First-principles data

Task: estimate the HSE12 result for a (110)-oriented surface of monoclinic Sc₃MoN₄ (space group P2/c, No. 13) (thickness t = 7.9 Å).
Answer: calculated energy gap 0.74 eV

Q: What does PBEsol+D3(BJ) give for orthorhombic Ag₂CuPS₄ (space group Aem2, No. 39)?
A: The calculated energy gap is 0.95 eV.

Q: What does hybrid DFT (HSE06) give for monoclinic PbGeSi₁₆C₂ (space group Cm, No. 8)?
A: The calculated energy gap is 0.00 eV.

Q: What does r2SCAN+rVV10 give for a (010)-oriented surface of monoclinic Zr₂NiS₄ (space group Cm, No. 8) (thickness t = 5.5 Å)?
A: The calculated energy gap is 0.26 eV.

Q: What does hybrid DFT (HSE06) give for rhombohedral Ca₂AuO₂Br (space group R-3m, No. 166)?
A: The calculated energy gap is 4.07 eV.

Q: What does DFT (r2SCAN) give for a (101)-oriented surface of tetragonal V₅WRu₄ (space group P4/mmm, No. 123) (thickness t = 11.7 Å)?
A: The calculated energy gap is 0.00 eV.

Task: estimate the DFT-PBEsol result for Ca6GaAl (space group I4/mmm).
Answer: calculated energy gap 0.00 eV

Q: What does hybrid DFT (HSE06) give for a (001)-oriented surface of orthorhombic Rh₅In₆ (space group Immm, No. 71) (thickness t = 6.8 Å)?
A: The calculated energy gap is 0.00 eV.

Q: What does hybrid DFT (HSE06) give for CdV2O6 (space group Amm2)?
A: The calculated energy gap is 3.41 eV.

Q: What does hybrid DFT (HSE06) give for tetragonal BaTiN₂ (space group P4/nmm, No. 129)?
A: The calculated energy gap is 1.75 eV.

Q: What does HISS give for the (010) surface of Y6RhZn5 (space group Cmmm) (22.2 Å film)?
A: The calculated energy gap is 0.00 eV.

Task: estimate the DFT (r2SCAN) result for rhombohedral ScTlSe₂ (space group R-3m, No. 166).
Answer: calculated energy gap 0.90 eV

Q: What does DFT-PBEsol give for monoclinic BaAgAuSnSe₄ (space group C2, No. 5) (remark: doubtful: the gap is so narrow that the bands may be crossed or inverted)?
A: The calculated energy gap is 0.10 eV.

Q: What does DFT-PBEsol give for the (11-20) surface of HfZrNb2N4 (space group P3m1) (6.1 Å film)?
A: The calculated energy gap is 0.00 eV.

Q: What does hybrid DFT (HSE06) give for tetragonal FeRh₄ZnPb₂ (space group P4/mmm, No. 123)?
A: The calculated energy gap is 0.00 eV.

Task: estimate the r2SCAN+D3(BJ) result for monoclinic AlGaS₃ (space group Cc, No. 9).
Answer: calculated energy gap 3.29 eV

Task: estimate the hybrid DFT (HSE06) result for a (100)-oriented surface of tetragonal Hf₄TiN₅ (space group I4/m, No. 87) (thickness t = 3.5 Å).
Answer: calculated energy gap 0.00 eV

Task: estimate the DFT-PBEsol result for a (010)-oriented surface of orthorhombic barium magnesium fluoride (space group Cmc2₁, No. 36) (thickness t = 14.6 Å).
Answer: calculated energy gap 6.66 eV
In the lab, bulk BaMgF4 (Cmc21) shows an optical gap of 9.5 eV (absorption onset from transmission and excitation spectra).

Task: estimate the HSEsol result for the (100) surface of Pb2SnS3 (space group Pmmn) (12.4 Å film).
Answer: calculated energy gap 1.19 eV

Q: What does HSE06+D3(BJ) give for In2TeS (space group Cm)?
A: The calculated energy gap is 0.92 eV.

Q: What does hybrid DFT (HSE06) give for monoclinic Hf₃Zr₃Fe₈In₂ (space group Cm, No. 8)?
A: The calculated energy gap is 0.00 eV.

Q: What does hybrid DFT (HSE06) give for a (100)-oriented surface of tetragonal ScRhPtIn (space group I-4m2, No. 119) (thickness t = 12.8 Å)?
A: The calculated energy gap is 0.00 eV.

Task: estimate the PBEsol+DMFT result for a (100)-oriented surface of tetragonal DyRuAsO (space group P4/nmm, No. 129) (thickness t = 4.0 Å) (remark: 4f levels left out).
Answer: calculated energy gap 0.00 eV

Q: What does DFT (r2SCAN) give for orthorhombic BaCaAl₄Se₄Te₄ (space group C222, No. 21)?
A: The calculated energy gap is 2.47 eV.